Calculated properties

Q: What does PBEsol give for As1 Ga1 In1 N1 (P3m1)?
A: The unit-cell edge length a is 3.749 Å and the lattice parameter c is 12.43 Å.

Task: estimate the non-SCC DFTB+LJ (tight binding) result for a two-dimensional crystal of B1 N1 (P6̄m2) (5-layer stack).
Answer: calculated minimum direct energy gap 3.934 eV
In experiments on B1 N1 (hexagonal (h-B1 N1), P63/mmc), the smallest direct gap is 6.45 eV (film, doped, 300 K, photocurrent excitation spectroscopy).